Crystal & Symmetry & System & Functional & Remark & Net moment [μB per atom] & expt. \\
\hline
Mn3N2 & I4/mmm & - & HSE & - & 1.9 & - \\
In$_{3}$AlRh$_{2}$Au$_{2}$Fe$_{4}$Hf$_{4}$ & Fmm2, No. 42 & - & GGA-PBEsol & doubtful & 0.0 & - \\
ZrCrIr$_{6}$ intermetallic & P4/mmm, No. 123 & - & r²SCAN & - & 0.2 & - \\
hafnium vanadium oxide (HfVO$_{4}$) & P4/nmm, No. 129 & - & GGA-PBEsol & - & 0.2 & - \\
MnNiZn$_{6}$ intermetallic & I4/mmm, No. 139 & external pressure of 6 GPa & LDA & - & 0.0 & - \\
AgFe2SbTe4 & Fmm2 & - & GGA-PBEsol & not the ground state & 0.7 & - \\
MnTe & P63/mmc & +1% biaxial strain in the (0001) plane & GGA-PBEsol & - & 0.0 & - \\
TiCo$_{4}$Pt intermetallic & F-43m, No. 216 & -1% (111) biaxial strain & OFR2 & doubtful & 0.9 & - \\
Nb$_{2}$CoAl$_{4}$ intermetallic & Cm, No. 8 & spin-polarized, FM & AM05 & - & 0.1 & - \\
L12 Ni3Fe & Pm-3m & +3% biaxial strain in the (111) plane & GGA-PBEsol & - & 1.2 & unstrained Fe0.25Ni0.75 (Pm-3m): saturation moment per atom 1.22 μB (single crystal, 300 K, atomically ordered, volume magnetization) \\
OsTlCl6 & R-3m & - & r²SCAN & - & 0.0 & - \\
GaZnCo$_{2}$Pt$_{2}$Hf$_{2}$ & P-4m2, No. 115 & uniaxial strain ε = +1.5% along [110] & GGA-PBEsol & - & 0.3 & - \\
MnCo3Fe2Ni2 & P-4m2 & on the lattice of MnCo3Pt2Ni2 & r²SCAN & - & 2.1 & - \\
Mn$_{2}$Fe$_{5}$Co intermetallic & P4mm, No. 99 & - & GGA-PBEsol & - & 1.9 & - \\
Y$_{2}$Fe$_{17}$ intermetallic & R-3m, No. 166 & - & GGA-PBEsol & - & 1.6 & saturation moment per atom 1.737 μB (10 K, neutron powder diffraction) \\
Mn$_{2}$Cd$_{2}$SeTe$_{3}$ & P3m1, No. 156 & using the Cd$_{2}$Zn$_{2}$SeTe$_{3}$ cell parameters & r²SCAN & - & 1.2 & - \\
Rh$_{5}$PtNi$_{4}$ intermetallic & P3m1, No. 156 & uniaxial strain ε = -2.4% along [0001] & r²SCAN & - & 0.7 & - \\
CrNi6Sn & P4/mmm & - & GGA-PBEsol & - & 0.2 & - \\
FeIr$_{6}$Cu intermetallic & P4/mmm, No. 123 & uniaxial strain ε = -3.6% along [110] & LDA & - & 0.0 & - \\
MnGeO$_{2}$ & Cmc2$_{1}$, No. 36 & +2% biaxial strain in (010), no Poisson relaxation & SCAN+rVV10 & - & 0.0 & - \\
iron aluminum tin carbide (Fe$_{6}$AlSnC$_{2}$) & P4/mmm, No. 123 & P4/mmm ordering, 67% unlike pairs & GGA-PBEsol & - & 0.1 & - \\
Ti$_{2}$Co$_{3}$Ni$_{2}$Al$_{3}$ intermetallic & P4mm, No. 99 & external pressure of 2 GPa & PBEsol+SOC & - & 0.0 & - \\
cubic BaFeO3 & Pm-3m & -2.4% uniaxial strain along [111] & SCAN & - & 0.8 & unstrained BaFeO3 (cubic perovskite, Pm-3m): saturation moment per atom 0.7 μB (powder, in a saturating field, magnetisation) \\
sodium copper fluoride (Na$_{2}$CuF$_{4}$) & P2$_{1}$/c, No. 14 & -1.2% (010) biaxial strain & vdW-DF & - & 0.1 & - \\
Pt$_{3}$Ni$_{3}$Mg$_{2}$ intermetallic & Pmmm, No. 47 & - & mBEEF & - & 0.3 & - \\
Ru$_{4}$FeAl$_{3}$ intermetallic & P4/mmm, No. 123 & uniaxial strain ε = -1.5% along [001] & MS-PBEl & - & 0.0 & - \\
MgV5O12 & C2 & -2% uniaxial strain along [100] & HSE & - & 0.2 & - \\
IrRhCoCu intermetallic & P3m1, No. 156 & up-up-down-down magnetic structure & BEEF-vdW & - & 0.0 & - \\
Cr$_{2}$Rh$_{3}$ intermetallic & I4/mmm, No. 139 & - & GGA-PBEsol & - & 0.8 & - \\
Cu$_{5}$Co$_{7}$ intermetallic & P3m1, No. 156 & - & r²SCAN & - & 1.0 & - \\
MnF2 & I4/mmm & - & r²SCAN & - & 0.0 & - \\
Hf2TiO5 & Cmc21 & at 4 GPa & r²SCAN & - & 0.2 & - \\